Calculated properties

Calculations on In8TeSSe6 (Cm) (-0.8% biaxial strain in the (100) plane) with PET-MAD-S 1.6+D3(BJ) (machine-learned potential) yield a V/N of 29 Å^3/atom. Calculations on tetragonal MgSiSb2 (P4/mmm) with rev-vdW-DF2 (remark: doubtful) yield a mean magnitude of the group velocity on the Fermi surface of 8.562 10⁵ m/s. With DFT (PBEsol), we obtain for tetragonal LiFeP (P4/nmm) (+3% strain applied along the [001] axis) a lowest optical phonon frequency at Γ (imaginary shown as negative) of 246.3 cm⁻¹. With DFT (PBEsol), we obtain for Ba2BiTaO6 (R-3) (+2% biaxial strain in the (0001) plane) an energy difference ΔE with respect to the unstrained lattice of 8.695 meV per atom and an avg. in-plane stress (+ = tension) of 4.607 GPa. With SevenNet-0 (machine-learned potential), we obtain for hexagonal Pd6GeSi2 (P-6) an E_form of -0.6 eV per atom. With r2SCAN meta-GGA, we obtain for Co2InSb (P21) a computed energy gap of 0.0 eV. Experiment gives Mg3La (Fm-3m) a = 7.467 Å (BiF3 type). With DFT (PBE), we obtain for Mg3La (Fm-3m) a unit-cell edge length a of 7.502 Å, a volumetric mass density of 3.332 g/cm3 and a mean nearest-neighbour (NN) spacing of 3.249 Å. Calculations on monoclinic Ge2SSe (P2_1/m) (under +3% shear between [100] and [010]) with rev-vdW-DF2 (remark: doubtful) yield an effective mass of electrons of 0.24 m₀. With DFT (PBEsol), we obtain for Ge7C (P3m1) an E_form of 0.4 eV per atom. Calculations on monoclinic CoPt2NiGe4 (Pm) (+1.6% axial strain along [100] at fixed cross-section) with vdW-DF-C09 yield a computed energy gap of 0.0 eV. With DFT (PBE), we obtain for trigonal Tl2TiF6 (P-3m1) a B0 of 23 GPa. Calculations on rhombohedral MgCdZn4O6 (R3) with WC yield a computed energy gap of 1.0 eV. In the lab, Te (P3121) shows a shear modulus of 16.7 GPa (polycrystal, 298 K) and a Young's modulus of 41.4 GPa. In the lab, Te (hexagonal, P3121) shows a Poisson's ratio of 0.33. With SevenNet-l3i5 (machine-learned potential), we obtain for cubic Te (Pm-3m) a Voigt–Reuss–Hill shear modulus of 7.10 GPa, an isotropic Young's modulus in the Voigt–Reuss–Hill (VRH) scheme of 20.28 GPa, a C11 of 73.74 GPa, a C12 of 32.81 GPa, a C44 of 2.83 GPa and a Hill-averaged Poisson ratio of 0.427. Calculations on NiFe (Pm-3m) (at 2.5 GPa) with PET-OMat-S (machine-learned potential) (remark: without LO-TO splitting) yield a highest Γ-point phonon frequency of 237 cm⁻¹. Calculations on TiSeTe (P-3m1) (+2% biaxial strain in the (0001) plane, other dimensions held) with PBE+D3(BJ) (remark: doubtful) yield an average DOS within approximately ±0.2 eV of the Fermi level of 0.427 states/eV per atom. With DFT (PBEsol), we obtain for tetragonal Mn2NiSi (I-4m2) (remark: doubtful) a unit-cell edge length a of 3.567 Å, a c-axis length of 6.795 Å, a volumetric mass density of 7.556 g/cm3 and a mean nearest-neighbour (NN) spacing of 2.463 Å. As measured, CdAl2O4 (Fd-3m) has a formation enthalpy of -1917 kJ/mol (298 K, Kubaschewski's thermochemical tables). With PW91, we obtain for spinel CdAl2O4 (Fd-3m) an E_form of -2.5 eV per atom. Experimentally, unstrained Nb3Te4 (P63/m) has a = 10.671, c = 3.647 Å. Calculations on hexagonal Nb3Te4 (P6_3/m) (-3% strain applied along the [1-100] axis) with r2SCAN meta-GGA yield a c-axis length of 3.695 Å, a volumetric mass density of 7.180 g/cm3, a mean nearest-neighbour (NN) spacing of 2.794 Å, a minimum distance from Nb to its nearest neighbors of 2.778 Å, a longest Nb–neighbour distance in the first coordination sphere of 3.069 Å and an average transverse strain of 0.866 %. Calculations on trigonal ScAlN2 (P3m1) (in the AlGaN2 lattice) with DFT (PBE) yield a static dielectric constant ε0 of 10. With PBE+D3(BJ), we obtain for HfPtSe4 (P2/m) (+1% uniaxial strain along [001]) (remark: doubtful: the gap is so narrow that the bands may be crossed or inverted) a computed energy gap of 0.1 eV. Calculations on tetragonal Cd2SSe (P-4m2) (biaxially strained by -1.5% in the (001) plane) with PET-OMat-S (machine-learned potential) (remark: without LO-TO splitting) yield a highest Γ-point phonon frequency of 243 cm⁻¹. With DFT (PBEsol), we obtain for Pd3Ni4 (R-3m) (no spin) a computed energy gap of 0.0 eV. With DFT (PBEsol), we obtain for rhombohedral AlInGa2O6 (R3) a volumetric mass density of 6.218 g/cm3, a mean nearest-neighbour (NN) spacing of 1.935 Å, a unit-cell edge length a of 5.089 Å, a c-axis length of 13.48 Å and a ⟨d⟩ from the Al site to its 6 NNs of 1.943 Å. When LaCo5 (P6/mmm) is measured, the saturation moment per atom is 1.18 μB (CaCu5 type, 4.2 K). Calculations on CaCu5-type LaCo5 (P6/mmm) with rVV10 yield a total magnetic moment per atom of 1.1 μB per atom. With DFT (PBEsol), we obtain for Na2PtH6 (Fm-3m) (+1% biaxial strain in the (001) plane) (remark: without LO-TO splitting) a highest Γ-point phonon frequency of 2114 cm⁻¹. Calculations on an atomically thin sheet of BiSbTe3 (ε_biax = -0.5% in plane) with DFT (PBE) yield an E_vac − E_CBM of 4.2 eV. With r2SCAN meta-GGA, we obtain for monoclinic ZrPdCo2Si4 (Pm) (under 8 GPa) an average DOS within approximately ±0.2 eV of the Fermi level of 0.378 states/eV per atom. Calculations on monoclinic PbSeO4 (C2/c) with revPBE (remark: doubtful) yield a hole eff. mass (directional harmonic avg.) of 0.934 m₀. Calculations on orthorhombic PbH2 (Pnma) with PET-OMat-S (machine-learned potential) yield a V/N of 18 Å^3/atom. Calculations on Ba2AgSb (Fm-3m) (+1% biaxial strain in the (110) plane) with r2SCAN meta-GGA (remark: doubtful) yield a hole eff. mass (directional harmonic avg.) of 0.205 m₀. In the lab, GaS (P63/mmc) shows a formation enthalpy of -46.4 kcal/mol (298 K, combustion calorimetry). Calculations on hexagonal GaS (P-6m2) with revPBE+D3 yield an E_form of -0.8 eV per atom. With DFT (PBEsol), we obtain for SnSi3Ge4 (P-4m2) a V/N of 23 Å^3/atom.